At the GGA-PBE level, Sr₂CuFe₂N₃ in C2/c shows an atomic volume of 15.2 Å³ per atom. According to r2SCAN meta-GGA, Be₄Al₅Mo₃O₁₆ in Pm has a theoretical VBM–CBM gap of 2.23 eV. At the r2SCAN meta-GGA level, Cs₂RbScAs₂O₆ in P3̄m1 shows an atomic volume of 18.8 Å³ per atom. At the r2SCAN meta-GGA level, Na₅MnO₄ in Pmn2₁ shows a formation enthalpy of -1.64 eV atom⁻¹. At the r2SCAN meta-GGA level, chalcopyrite AgInSe₂ in I4̄2d shows a formation enthalpy of -0.54 eV atom⁻¹. Experiment gives it a formation enthalpy of -241.8 kJ/mol. According to r2SCAN+U, Li2Co2O5 in P-1 has a net spin moment of 0.00 Bohr magnetons per atom. According to HSE06 hybrid DFT, Lu4In2O9 in C2/m has a theoretical minimum direct energy gap of 3.88 eV and a mass density of 9.30 g cm⁻³. At the GGA-PBE level, Co₇Ir in Fm3̄m shows a theoretical VBM–CBM gap of 0.00 eV. According to r2SCAN meta-GGA, VWOs in Pnma has a theoretical VBM–CBM gap of 0.00 eV. According to r2SCAN+D4, GaOI in Pca21 has an atomic volume of 24.1 Å³ per atom. At the GGA-PBE level, NiCr2O4 in Fd-3m shows a mass density of 5.20 g cm⁻³, an energy relative to competing phases of 56 meV per atom, a cohesive energy per atom of 5.24 eV atom⁻¹ and an electronic DOS g(EF) of 0.63 per eV per atom. As measured, it has a density of 5.27 g/cm³ (spinel). At the HSE06 hybrid DFT level, Tl₂TeBr₆ in I4/m shows a theoretical VBM–CBM gap of 2.62 eV. Measurements on Tl2TeBr6 (P4/mnc) find an optical gap of 2.06 eV (optical). According to HSE06 hybrid DFT, BaSrPb in F4̄3m has a theoretical VBM–CBM gap of 0.45 eV. According to GGA-PBE, VRh₂Zn in Fm3̄m has a net spin moment of 0.18 Bohr magnetons per atom. According to r2SCAN meta-GGA, CaC₂ in Immm has a mass density of 2.17 g cm⁻³ and a cohesive energy per atom of 5.91 eV atom⁻¹. When CaC2 (I4/mmm) is measured, the density is 2.22 g/cm³ (specific gravity). According to DD-r2SCANH, LiF·2H₂O in I4̄2d has a DD-r²SCANH direct–fundamental gap difference Eg,dir − Eg of 0.21 eV. At the r2SCAN+D4 level, Ag₂S₃ in Cmcm shows an atomic volume of 20.5 Å³ per atom. At the r2SCAN meta-GGA level, SrCuSi₂O₆ in P4/m shows a theoretical VBM–CBM gap of 1.97 eV. According to r2SCAN+U, MnFeRe₂O₈ in P1 has a maximum local magnetic moment of 4.07 Bohr magnetons, a Js of 0.00 T and an energy of the lowest non-ferromagnetic order relative to the ferromagnetic state of -11 meV per magnetic atom. At the r2SCAN meta-GGA level, Ti₃Be₅ in P4/mmm shows a net spin moment of 0.08 Bohr magnetons per atom. At the r2SCAN+U level, KYCo₂O₅ in P4̄2₁m shows a theoretical minimum direct energy gap of 1.31 eV. According to r2SCAN meta-GGA, CdZn₃S₄ in Pmn2₁ has a shear modulus of 29 GPa and a modulus of elasticity in tension of 77 GPa. At the r2SCAN meta-GGA level, BaZn(CN)₄ in P2/c shows a net spin moment of 0.00 Bohr magnetons per atom. At the r2SCAN+rVV10 level, Rb₄PdC₁₆Cl₆ in Pm shows a mass density of 2.88 g cm⁻³, an energy relative to competing phases of 22 meV per atom, a cohesive energy per atom of 5.90 eV atom⁻¹ and an electronic DOS g(EF) of 0.00 per eV per atom. According to GGA-PBE, CaMg₂ in P6/mmm (spin polarization neglected) has a shear modulus of 15 GPa and a modulus of elasticity in tension of 38 GPa. Measurements on CaMg2 (P63/mmc) find a shear modulus of 21.3 GPa (Voigt average from measured stiffnesses). At the r2SCAN+rVV10 level, KWOF5 in I4mm shows an atomic volume of 22.6 Å³ per atom. At the HSE06 hybrid DFT level, NaMn₂CuAs₂ in I4₁md shows a net spin moment of 0.00 Bohr magnetons per atom. According to r2SCAN+U, Fe₂CrO₄ in P4̄m2 (remark: the magnetic order is undecided) has a net spin moment of 0.14 Bohr magnetons per atom. In the lab, Fe2CrO4 (spinel, Fd-3m) shows a saturation moment per atom of 0.343 μB. According to GGA-PBE, Dy₂PtAu₃In₂ in Pn3̄m has a shear modulus of 19.6 GPa and a modulus of elasticity in tension of 55 GPa. According to r2SCAN+U+rVV10, MnScAlO₄ in R3m has a formation enthalpy of -3.15 eV atom⁻¹. According to r2SCAN+U, Rb₂NiScF₆ in I4/mmm (remark: the magnetic order is undecided) has a maximum local magnetic moment of 0.98 Bohr magnetons, a Js of 0.00 T and an energy of the lowest non-ferromagnetic order relative to the ferromagnetic state of 0.0 meV per magnetic atom. At the r2SCAN meta-GGA level, Y₃Pt₄Si₄ in Immm shows a mass density of 9.44 g cm⁻³, an energy relative to competing phases of 14 meV per atom, a cohesive energy per atom of 6.11 eV atom⁻¹ and an electronic DOS g(EF) of 0.58 per eV per atom.